crystal, symmetry, system, theory, remark, result, measured
14H-silicon carbide, P3m1, -, DFT-PBE, -, calculated smallest valence-to-conduction band gap at the same k-point 2.927 eV, "SiC (3C, F-43m): smallest direct gap = 6.0 eV (298 K)"
monoclinic AlGaAs2, Cm, uniaxial [100] strain of -1.6%, DFT (LDA), -, hole effective mass (harmonic mean over directions) 0.145 m₀, -
cubic TaGe, F-43m, -, LDA (VWN), -, DOS near EF (about ±0.2 eV) 0.840 states/eV per atom; avg. Fermi velocity vF 3.793 10⁵ m/s, -
Bi4S3Te3, -, "isolated sheet, +2.4% equibiaxial in-plane strain", PBE+D3(BJ), doubtful, hole effective mass (harmonic mean over directions) 0.535 m₀, -
monoclinic Si5C3Ge2, Cm, uniaxial [001] strain of +2.4%, GFN1-xTB (tight binding), doubtful: this method may have relaxed the cell to another structure than the given one, DOS near EF (about ±0.2 eV) 0.257 states/eV per atom; energy relative to the unstrained structure 3.670 meV per atom; uniaxial stress (tension positive) 3.371 GPa, -
monoclinic AuTeI, P2_1/c, biaxially strained by -1.5% in the (010) plane, PBE+D3(BJ), -, longest Te–X distance (X = first-shell neighbor) 2.698 Å; out-of-plane strain ε⊥ for the (010) orientation 1.776 %, -
TaNbSe3, P21/m, -, RPBE, doubtful: it includes the strain energy of another functional's geometry, E_form -0.71 eV atom⁻¹, -
spinel Cr2CuSe4, -, -, CHGNet 0.3.0 (machine-learned potential), -, mean atomic volume 20.2 A^3/atom, "volume = 19.72 Å³/atom (293 K, diffraction)"
trigonal Ti3Zr2HfN6, P3m1, -, DFT-PBEsol, -, DOS near EF (about ±0.4 eV) 0.376 states/eV per atom, -
AlB2-type NbB2, P6/mmm, +1.2% biaxial strain in the (0001) plane, PET-OMAD-S (machine-learned potential), -, lowest zone-center optical phonon frequency (negative if imaginary) 410.4 1/cm, -
NiCu, Pm-3m, -, DFT-PBE, doubtful, DOS near EF (about ±0.2 eV) 1.214 states/eV per atom; spin polarisation in the vicinity of the Fermi level -44.09 %, -
monoclinic In2Ag2SeTe3, Pm, "Pm ordered phase, 58% dissimilar pairs", DFT-PBEsol, -, energy difference ΔE with respect to the C2 ordered configuration 28.86 meV per atom, -
hexagonal V2SrBaS6, P-6m2, -, DFT-PBE, -, mass density 3.955 g/cc; avg. NN distance rNN 2.565 Å; lattice constant a 6.652 Å; c-axis lattice parameter 5.689 Å; average distance from the V site to its 6 nearest neighbors 2.375 Å, -
Si5Ge3Sn2, R3m, -, MACE-MPA-0 (machine-learned potential), -, mean atomic volume 23.9 A^3/atom, -
tetragonal AuCoErB2, I-4m2, -, MACE-MPA-0 (machine-learned potential), -, lowest zone-center optical phonon frequency (negative if imaginary) 95.87 1/cm, -
Au3Ag2In2Bi3, C2/m, -, DFT-PBE, -, DOS near EF (about ±0.2 eV) 0.427 states/eV per atom, -